Computed values

conversion of adsorbed CCHCH(O)CH₂CC and adsorbed oxygen into adsorbed CCCH₂CH(O)CC and adsorbed OH on W(110) by RPBE//rev-vdW-DF2 (remark: not checked against measurements) -> reaction energy for separately adsorbed reactants and products 1.15 eV
CH₂CH(ads) → CH₂(ads) + CH(ads) on Mo₃Si(110) with Si termination by RPBE//rev-vdW-DF2 (remark: not checked against measurements) -> reaction energy for separately adsorbed reactants and products 0.45 eV
reaction Al(iPr-amd)I* → AlI* + iPr-amd* on Al-terminated θ-CuAl2(001), iPr-amd: N,N'-diisopropylacetamidinate by rev-vdW-DF2 (remark: this method missed its lab check) -> transition-state energy relative to the adsorbed reactant 0.52 eV
wurtzite-structure Al₀.₆₇Sc₀.₃₃N with 16.7% of its cation sites occupied by Gd, cell relaxed to zero stress, single Al₂₄Sc₁₆Gd₈N₄₈ SQS, all units switched together via the layered hexagonal phase by DFT (r2SCAN) -> half the switched polarization along c 94.3 μC/cm2
zinc blende Al0.83Sc0.17N with Lu on 8.33% of the cation sites, stress-free, one quasi-random Al36Sc8Lu4N48 cell by DFT (r2SCAN) (remark: not checked against measurements) -> energy difference from the wurtzite phase, E − E_wurtzite 90.6 meV per formula unit
rock salt AlN with Zn on 16.7% of the cation sites and V on 8.33% of the cation sites, stress-free, one quasi-random Al36Zn8V4N48 cell by r2SCAN+rVV10 -> volume per cation 17.22 Å³
Br_Si defect in the topmost plane of the Si-terminated (101̄2) surface of NbSi₂, Br does not stay on-site when relaxed by r2SCAN+rVV10 on rescaled rev-vdW-DF2 geometries (remark: the same calculation in rev-vdW-DF2 missed its lab check on pure metals) -> substitution energy of Br for Si (Br referenced to gas-phase HBr minus ½ H₂, Si to solid Si) -1.23 eV, E_segr from a like site at 4.1 Å depth to this site (negative if exothermic) -4.22 eV
sapphire (alumina), P substitutional on Al (P_Al), spin-polarized, total moment 0 μB at charge state -2 and 1 μB at charge state -3 by HISS (remark: one charge is never the lowest (negative U); such values missed their lab check) -> spectral width of the emission at T = 0 K (h⁺ capture, initial q = -3) 0.77 eV
reaction of adsorbed WCl₆ with adsorbed Si to form adsorbed WCl₅ and adsorbed SiCl on the Si-terminated (112) surface of WSi₂ in the tetragonal structure by rev-vdW-DF2 (remark: this method missed its lab check) -> activation energy relative to the separately adsorbed reactants 0.76 eV
dissociation of adsorbed BBr into adsorbed B and Br on Mo(110) by harmonic transition-state theory on r2SCAN+rVV10//rev-vdW-DF2 (remark: the same calculation in rev-vdW-DF2 missed its lab check on barriers) -> lg(k_fwd/s⁻¹) at 200 °C 11.8, lg(k_fwd/s⁻¹) at 300 °C 11.9, lg(k_fwd/s⁻¹) at 400 °C 11.9, log₁₀(k_−1/s⁻¹), reverse step, per site with θ = 1 for each reacting adsorbate, T = 300 °C 3.5
Al₂SiO₅ in non-crystalline form, reaction Al-O + HF → Al-F + H-O of one molecule with one Al-O bond, at one 1.7 Å bond picked for a low transition state and for a low product, with the attacked Al bonded to 4 O, and the leaving O to 2 Al at an angle of 126° to the bond, in the product by r2SCAN+rVV10 (remark: a learned potential made the glass; other bonds change too; the molecule falls apart with no barrier; the attacked bond doesn't fully break) -> Bader effective charge of the Al being attacked 2.53 e, Bader charge on the leaving O atom -1.51 e, partial charge (Bader) on the molecule's F -0.90 e, partial charge (Bader) on the transferred H 0.68 e
aqueous cleavage of the Al-O bond of Al(OH)2(H2O)-OSi(OH)3 (a cluster model of a silicate of Al) by water (helped by NH3), microsolvated by 3 additional H2O, c(etchant) = 1 mol/L, bond hydrolysis by r2SCAN-D4/SMD//B3LYP-D4 (remark: this method missed its lab check; includes the metal's uptake of water; the metal may hold too few waters; forms with a further bridge, which can be much lower, were left out) -> Gibbs free energy of association of the separated reactants into the reactant complex at 25 °C -52.9 kJ/mol, Gibbs free energy of activation for Al–O bond cleavage at 25 °C relative to the separated reactants 23.3 kJ/mol, G_rel of the product complex (25 °C, reference: infinitely separated reactants) -38.4 kJ/mol
the gas-phase dissociation GaCl(NH2) → Ga(NH2) + Cl by B2GP-PLYP-D3(BJ)//ωB97X-D3(BJ) (remark: not checked against measurements) -> bond dissociation energy at 0 K 2.43 eV
amorphous Nb₂O₅ with one added Mo atom, charge state +6, averaged over cells by DFT (r2SCAN) (remark: not checked against measurements; a learned potential made the glass; a saddle is unconfirmed; a lower path may be missing) -> activation barrier for moving 10 Å from the ground-state site 4.34 eV
amorphous In-Ga-Zn-O (In:Ga:Zn = 2:1:1), O atom (bonded to 3 In and 1 Ga at 2.10 to 2.25 Å), non-defective cell, melt-quench realization 2 by HSE06 on r2SCAN geometries (remark: such values missed their lab check; a learned potential made the glass) -> ¹⁷O QCC (C_Q) 2.05 MHz
NiB (space group Cmcm), axes a < c < b by RPBE -> length of lattice vector a 2.974 Å, unit-cell edge length b 7.411 Å, c 3.000 Å; vs experiment: a = 2.925, b = 7.396, c = 2.966 Å (diffraction, on the paper's own axes)
gaseous SnMe3(OiPr)⁺, doublet, cation of: isopropoxotrimethyltin by ωB97X-D3(BJ) -> Hirshfeld atomic charge of Sn 0.66 e, Hirshfeld partial charge on each Me ligand -0.01 e, Hirshfeld charge of the isopropoxy group 0.37 e, Hirshfeld spin on Sn 0.01, Hirshfeld spin density on each methyl ligand 0.01, integrated Hirshfeld spin density on the isopropoxy group 0.96
beta-Ga2O3 (space group C2/m), interstitial O, charge -1, spin 1/2, about Ci symmetry, nucleus: O with 3 Ga at 1.87 to 1.93 Å and 1 O at 2.13 Å, 2.13 Å from the atom with the most spin, mean of 2 alike by hybrid DFT (HSE06) (remark: this charge is never the stable one) -> smallest-magnitude principal value of the ¹⁷O hyperfine tensor -22.2 MHz, ¹⁷O A-tensor eigenvalue of intermediate magnitude -22.6 MHz, ¹⁷O A-tensor eigenvalue of largest magnitude -112 MHz, core spin-polarisation contribution to A_iso(¹⁷O) 25.0 MHz
bare C54-TiSi2(001), Ru atom (bonded to 4 O, and to Si of the surface) of intact adsorbed RuO4, coverage 0.64 per nm² by r2SCAN+rVV10 (remark: the thin slab distorts; the surface is metastable, as it has a lower form; partly dissociated, with a bond stretched by over 18%; at best metastable, as a reacted form is lower; a bond of the surface opens) -> smallest bonded Ru–O distance 1.98 Å, largest bond length d(Ru–O) 2.11 Å, Ru(adsorbate)-Si(surface) bond distance 2.25 Å, vertical offset Δz from the highest non-H atom of the pre-adsorption surface 1.4 Å
initially clean m-HfO₂(1̄11) after O → 2 Br exchange at 5.3 O sites per nm², surface area of 1.31 nm² per cell by r2SCAN+rVV10 (remark: a rebuilt layer, which a real surface needn't reach) -> Q_Bader (mean) of added Br bound to 2 Hf -0.62 e, d_Br-Hf (avg.), added Br bound to 2 Hf 2.733 Å
adsorbed CH₂ on the Ru/Si-terminated (110) surface of CsCl-type RuSi by r2SCAN+rVV10//rev-vdW-DF2 (remark: the same calculation in rev-vdW-DF2 missed its lab check) -> reaction energy of formation from gaseous CH₄ and gaseous H₂ 1.29 eV
α-cristobalite SiO2(101) with 4.9 single silanols per nm², band of the torsion of OH bonded to Hf (one mode per cell) at the reacting site before the step Hf-O-H* + HfCl4 → Hf-O-HfCl3* + HCl (earlier: HfCl4 binds at O-H and loses Cl as HCl, then H2O replaces the grafted group's Cl with OH, releasing HCl (three times)), 1.6 nm² cell by r2SCAN+rVV10 (remark: less sure, as it couples to atoms that were held) -> contrib. of named motion to band 79 %
c-boron nitride, Ti interstitial defect (Tiᵢ) by DFT (r2SCAN) (remark: the spin is unsure; a lower state may be missing) -> no. of unpaired e⁻ (charge +4) 0.0, no. of unpaired e⁻ (charge +2) 0.0, no. of unpaired e⁻ (charge 0) 0.0, no. of unpaired e⁻ (charge -1) 1, μ_Ti in the PAW sphere at defect charge state q = -1 0.57 μ_B
B on Si's site near the interface of SiO2 on Si(001), 3.7 Å into the Si from interface 1 by HISS (remark: one site in one model; shallow levels aren't counted) -> thermodynamically stable charge state across the entire band gap of Si -1 e